Simulation summary

Hf2Ag7 [#139]; r2SCAN; shear modulus: 37 GPa; Young's modulus: 100 GPa
WSb2O6 [#14]; r²SCANh; theoretical least direct gap: 1.33 eV; theoretical band gap with spin-orbit coupling: 1.32 eV; density: 6.93 g/cm³; energy above competing phases: 15 meV/atom; vs lab value: WSb2O6 (tungstibite, P21212): density = 6.9 g/cm³ (single crystal); WSb2O6 (P-1): band gap = 2.42 eV (nanostructure, UV-vis absorption edge of a suspension)
BaNb2P2 [I4/mmm]; r2SCAN; energy of formation: -1.0 eV/atom
BiB2O3F3 [#1]; r2SCAN; theoretical band gap: 5.5 eV
RbCaF3 (rubidium calcium fluoride) [#221]; PBE; density: 3.29 g/cm³; energy above competing phases: -20 meV/atom; cohesive energy: 4.68 eV/atom; vs lab value: density = 3.429 g/cm³ (cubic perovskite, 298 K, X-ray density)
Cs2Te [P42/mnm]; r²SCAN+rVV10; volume: 71 Å³/atom
PdGa2 [Fm-3m]; r2SCAN; shear modulus: 18 GPa; Young's modulus: 52 GPa
NiAuF4 [#2]; r²SCAN+U; theoretical band gap: 0.9 eV
KNb3O4N2 [Amm2]; r²SCAN+rVV10; largest atomic moment: 0.30 μB; magnetisation: 0.15 T; lead of parallel spins over the best other order: 0.0 meV per magnetic atom
Tm2Ni9Be8 [#166]; PBE; bulk modulus: 142 GPa
SrGeN2 [#15]; r2SCAN; theoretical least direct gap: 2.78 eV
CuPS [#8]; HSEsol; theoretical least direct gap: 1.03 eV; density: 3.85 g/cm³; energy above competing phases: 61 meV/atom
BeCoO3 [#160]; r2SCAN; theoretical band gap: 0.0 eV
Tl2PbSnS4 [#4]; r²SCAN+rVV10; energy of formation: -0.5 eV/atom
ZrInGeTe [#129]; r2SCAN; bulk modulus: 61 GPa
KCuF4 [#63]; HSE06; volume: 15 Å³/atom
K3CrO4 (potassium hypochromate) [#42]; r²SCAN+U; density: 2.81 g/cm³
Lu2MgSe4 [#12]; r²SCAN+rVV10; volume: 25 Å³/atom
ZrNiGa [#189]; r2SCAN; bulk modulus: 154 GPa
MgCl2 (magnesium chloride) [#166], spin-restricted; PBE; volume: 26 Å³/atom; vs lab value: MgCl2 (P-3m1): volume = 22.68 Å³/atom (diffraction)
YCo4Ni [#187]; r2SCAN; density: 7.75 g/cm³; energy above competing phases: 44 meV/atom; cohesive energy: 4.72 eV/atom; states at Fermi level: 0.62 per eV per atom
CuGeTeCl [#156]; r2SCAN; net moment: 0.0 μB/atom
SbAs7 [#1]; r²SCAN+rVV10; volume: 25 Å³/atom
Hg3Au2S4 [P-42c]; r²SCAN+rVV10; theoretical least direct gap: 1.12 eV